DFT (LDA) run on cubic perovskite potassium niobate finished: computed smallest direct gap = 2.204 eV
DFT (r2SCAN) run on orthorhombic niobium pentoxide (Nb2O5) (Pbam) finished: computed smallest direct gap = 3.061 eV; vs experimental value: Nb2O5 (orthorhombic, Pbam): band gap 3.5 eV
DFT-PBE run on orthorhombic perovskite barium titanate, under uniaxial strain of +1% in the [010] direction finished: computed smallest direct gap = 2.996 eV; vs experimental value: unstrained BaTiO3 (tetragonal, P4mm): smallest direct gap 3.13 eV (single crystal, 298 K, from k^2 extrapolation, optical absorption edge)
HSE06@PBE run on Ta2O5 (Pmm2), -3% biaxial strain in the (001) plane finished: computed smallest direct gap = 4.584 eV; vs experimental value: unstrained Ta2O5 (Amm2): band gap 4.0 eV (powder, diffuse reflectance)
HSEsol run on dolomite-type BaB2TiO6 (R-3) finished: computed smallest direct gap = 4.199 eV
DFT (r2SCAN) run on rhombohedral Rb2O6IBr (R3m), (10-10)-plane biaxial strain: +1.5% finished: computed smallest direct gap = 3.862 eV
GW (G0W0@LDA) run on trigonal BaAlSiH (P3m1), (0001)-plane biaxial strain: -2.4% finished: computed smallest direct gap = 1.531 eV
HSE06@PBE run on monoclinic Al2Ga2P3As (Pm) finished: computed smallest direct gap = 2.131 eV
GW (G0W0@PBE) run on α-bismuth triborate (C2) finished: computed smallest direct gap = 6.314 eV
DFT-PBE run on cubic CeOS (F-43m) finished: computed smallest direct gap = 1.163 eV
HSE06@PBE run on orthorhombic zirconium silicate (ZrSiO4) (Pmc21) finished: computed smallest direct gap = 6.869 eV
optB88-vdW run on cubic lithium tungstate (Li2WO4) (Fd-3m), +2.4% biaxial strain parallel to (001), zero out-of-plane strain finished: computed smallest direct gap = 4.483 eV
HSE03 run on hexagonal GST-147 (P-3m1), +2.4% biaxial strain parallel to (0001), zero out-of-plane strain finished: computed smallest direct gap = 0.450 eV
PW91 run on rhombohedral germanium selenide finished: computed smallest direct gap = 0.489 eV; vs experimental value: GeSe (orthorhombic layered, Pnma): smallest direct gap 1.21 eV (300 K, photoreflectance)
LDA (VWN) run on trigonal ScInN2 (P3m1) finished: computed smallest direct gap = 1.467 eV
HSE06@PBE run on tetragonal HfZr3O8 (P-4m2), +2.4% strain along [110], no Poisson relaxation finished: computed smallest direct gap = 6.049 eV
PBEsol+D3(BJ) run on cubic Cd3ZnS4 (P-43m), fixed Cd3ZnSe4 cell finished: computed smallest direct gap = 0.936 eV
PW91 run on monoclinic GeSSe (Cc), under uniaxial strain of -1% in the [001] direction finished: computed smallest direct gap = 1.995 eV
HSE06@PBE run on Zn3S2Se (Cm), -2.4% uniaxial strain along [100] finished: computed smallest direct gap = 2.871 eV
B3LYP run on YTlOSe (Pmm2), +1.6% biaxial strain in the (010) plane finished: computed smallest direct gap = 2.448 eV
vdW-DF-cx run on 1T-hafnium diselenide (P-3m1) finished: computed smallest direct gap = 1.381 eV; vs experimental value: smallest direct gap 2.02 eV (1T, reflectivity)
hybrid DFT (HSE06) run on tetragonal Pb4SnSe5 (I4/mmm) finished: computed smallest direct gap = 0.503 eV
PW91 run on ZrAsBr, sheet, +1.2% uniaxial strain in its plane, at right angles to a shortest lattice vector finished: computed smallest direct gap = 1.735 eV
PBE0 run on cubic Tl3BiF6 (Fm-3m), at p = 1 GPa finished: computed smallest direct gap = 4.250 eV
HSE06@PBE run on 10H-SiC (P3m1), +3.6% biaxial strain in the (0001) plane, other dimensions held finished: computed smallest direct gap = 4.076 eV; vs experimental value: unstrained SiC (3C, F-43m): smallest direct gap 5.8 eV (X5v-X1c critical point transition, assigned with band calculation, reflectivity)
GW (G0W0@PBE) run on cubic perovskite rubidium lead bromide, fixed CsPbBr3 cell finished: computed smallest direct gap = 2.484 eV
HSE06@PBE run on trigonal CaCd2P2 (P-3m1), +2% biaxial strain parallel to (0001), zero out-of-plane strain finished: computed smallest direct gap = 1.463 eV; vs experimental value: unstrained CaCd2P2 (P-3m1): band gap 1.58 eV (powder, photoluminescence)
r²SCAN0 run on orthorhombic CaMg3H8 (Immm), at p = 3 GPa finished: computed smallest direct gap = 5.579 eV
DFT-PBE run on orthorhombic GeSi3O8 (Cmmm), (001)-plane biaxial strain: +0.8% finished: computed smallest direct gap = 3.841 eV
HSE06@PBE run on monoclinic GeSiN2O (Cm), (001)-plane biaxial strain: +1.5% finished: computed smallest direct gap = 5.161 eV
hybrid DFT (HSE06) run on As2Se3 (C2/m) finished: computed smallest direct gap = 1.086 eV; vs experimental value: As2Se3 (phase not stated): smallest direct gap 2.0 eV (single crystal, 300 K, optical absorption)
LDA (VWN) run on 2H-tungsten disulfide finished: computed smallest direct gap = 1.778 eV; vs experimental value: smallest direct gap 1.97 eV (spectroscopic ellipsometry)